| compound | symmetry | system | method | mean atomic volume [Å³/atom] | observed |
|---|---|---|---|---|---|
| AlIn3YN5 | R3m | - | r²SCAN+D3(BJ)-ATM | 15.0 | - |
| InSb | - | -1.6% biaxial strain in the (110) plane | DFT (LDA) | 33.0 | unstrained InSb (F-43m): volume = 33.85 Å³/atom (diffraction) |
| Ag12CuIn3 | P4/mmm | +1.2% uniaxial strain along [110] | DFT-PBEsol | 17.2 | - |
| ScB2N3 | Amm2 | - | DFT-PBEsol | 9.9 | - |
| IrRbSbO6 | P312 | - | N12 | 16.9 | - |
| Ca2PdPt5Al4 | Cmmm | - | DFT-PBEsol | 17.4 | - |
| Sc4IrCu2Zn | R-3m | - | BEEF-vdW | 17.7 | - |
| Sn4Fe | P4/mcc | +0.5% biaxial strain in the (001) plane | DFT-PBEsol | 22.1 | - |